Calculations on In3Mg3Si2 [Pm] (-1.2% (001) biaxial strain) with DFT (PBE) yield a DOS near EF (about ±0.2 eV) of 0.360 states/eV per atom, a strain-induced change in total energy of 1.573 meV per atom and a mean in-plane normal stress in the tension-positive convention of -0.964 GPa.
With MACE-MPA-0 (machine-learned potential), we obtain for Y2SeTe2 [P-6m2] an atomic volume of 36.6 Å³ per atom.
With DFT (PBEsol), we obtain for Ca2SbH [P-6m2] (at 6 GPa) a hole conductivity effective mass (directional harmonic mean) of 0.939 m₀.
With PET-OMAD-S (machine-learned potential), we obtain for Al6CuRu2 [C2/m] an atomic volume of 13.8 Å³ per atom.
Measurements on RuAl (Pm-3m) find a = 2.992 Å (quoted from Fleischer et al.) and a density of 7.87 g/cm³ (CsCl type (B2), theoretical density). With r2SCAN meta-GGA, we obtain for B2 RuAl [Pm-3m] a unit cell dimension a of 2.982 angstrom, a ρ_calc of 8.019 g/cm³ and a mean nearest-neighbour distance of 2.583 angstrom.
Calculations on Mo2ZrHfO8 [P2/m] with r2SCAN meta-GGA yield a calculated bandgap of 1.57 eV.
With r2SCAN meta-GGA, we obtain for BiGe2GaSe5 [P3m1] (remark: doubtful: the gap is so narrow that the bands may be inverted) a hole conductivity effective mass (directional harmonic mean) of 0.356 m₀.
As measured, unstrained ZnS (F-43m) has a highest zone-centre phonon of 277 cm⁻¹ (Raman scattering at room temperature). With PET-OMAD-S (machine-learned potential), we obtain for zinc-blende ZnS [F-43m] (+1.6% uniaxial strain along [001], other dimensions held) (remark: without LO-TO splitting) a highest-frequency Γ mode without LO–TO splitting of 272 1/cm.